Zn4STe3 in R3m, neutral Zn vacancy (site 4 of 4), 32-atom cell, from the pure elements; GGA-PBEsol (remark: doubtful); ΔE<sub>f</sub>: 2.12 eV
rhombohedral ZnCu<sub>4</sub>NiSe<sub>8</sub> in R3m, No. 160; WC (remark: doubtful: it includes the strain energy of another functional's geometry); excess enthalpy over a mechanical mixture of F-43m Zn<sub>5</sub>NiSe<sub>8</sub> and F-43m Cu<sub>5</sub>NiSe<sub>8</sub>: 1.785 meV atom⁻¹
Mo2Al in P-3m1, (10-11) surface, 8.8 Å film; r²SCAN+SOC; N(E) within ~0.2 eV of E<sub>F</sub>: 0.630 states/eV per atom
(100)-oriented tetragonal Cd<sub>2</sub>SnGeAs<sub>4</sub> surface in I-42m, No. 121, 8.8 Å thick film; r²SCAN+D3(BJ)-ATM; electron affinity χ: 4.87 eV
hexagonal Co (cobalt) in P6/mmm, No. 191; r²SCAN; N(E) within ~0.2 eV of E<sub>F</sub>: 0.799 states/eV per atom; avg. Fermi velocity v<sub>F</sub>: 3.508 10⁵ m/s; degree of spin polarisation around E<sub>F</sub>: -67.85 %; highest spin magnetic moment among all atomic sites: 1.934 μ_B; orbital magnetic moment μ<sub>L</sub> of the most magnetic species: 0.070 μ_B; vs lab value: Co (P63/mmc): ordered moment 1.71 μB (powder, for Co)
tetragonal Nb<sub>5</sub>Mo<sub>4</sub>Cu in P4/mmm, No. 123; r²SCAN; computed band gap: 0.00 eV
cubic TaMnCoGa in F-43m, No. 216; GAM; computed HOMO-LUMO gap: 0.000 eV
(010)-oriented monoclinic Sc<sub>2</sub>VC<sub>2</sub> surface in C2/c, No. 15, 19.3 Å thick film; r²SCAN; mean nearest-neighbour distance: 2.086 Å; slab thickness between the outermost nuclei: 19.09 Å; separation of the closest pair of atoms: 1.938 Å
AlGaTe5 in P1; r²SCAN0; computed band gap: 1.86 eV
(010)-oriented orthorhombic SrLaAuSTe<sub>2</sub> surface in Cmcm, No. 63, 14.4 Å thick film; HISS+SOC; electron affinity χ: 2.68 eV
monoclinic MnSn<sub>2</sub>O<sub>2</sub>Cl<sub>2</sub> in C2/m, No. 12, atomically thin sheet, 2 ML; DFT-LDA (remark: not the ground state); ionization energy: 4.93 eV
rhombohedral SrSc<sub>2</sub>SnO<sub>6</sub> in R3, No. 146; HSE; unit-cell parameter a: 5.527 Å; length of lattice vector c: 14.47 Å; volumetric mass density: 5.103 g/cm3; mean nearest-neighbour distance: 2.105 Å; mean interatomic distance between scandium and its 6 nearest neighbouring atoms: 2.138 Å
trigonal Mg<sub>3</sub>Y<sub>3</sub>IrPt<sub>2</sub> in P31m, No. 157; HSE; N(E) within ~0.4 eV of E<sub>F</sub>: 0.560 states/eV per atom
tetragonal TiW<sub>2</sub> in I4/mmm, No. 139, neutral W antisite on the Ti site, supercell size: 27 atoms, chemical potential limit: W-rich; GGA-PBEsol; ΔE<sub>f</sub>: -0.42 eV
(11-20)-oriented rhombohedral Pt<sub>2</sub>NiAg surface in R-3m, No. 166, 5.5 Å thick film; HSE; computed band gap: 0.00 eV
orthorhombic FeCo<sub>6</sub>Ni<sub>2</sub> in Immm, No. 71; GGA-PBEsol; lowest optical phonon frequency at Γ (imaginary shown as negative): 113.7 cm⁻¹